Simulation summary

- Sr₂TiO₃F₂(1 0 0) surface (P4/nmm, #129), 7.5 Å thick layer: HSE12s calculated band-gap energy 5.31 eV [measured: bulk Sr2TiO3F2 (P4/nmm): band gap = 3.36 eV (powder, 295 K, diffuse reflectance)]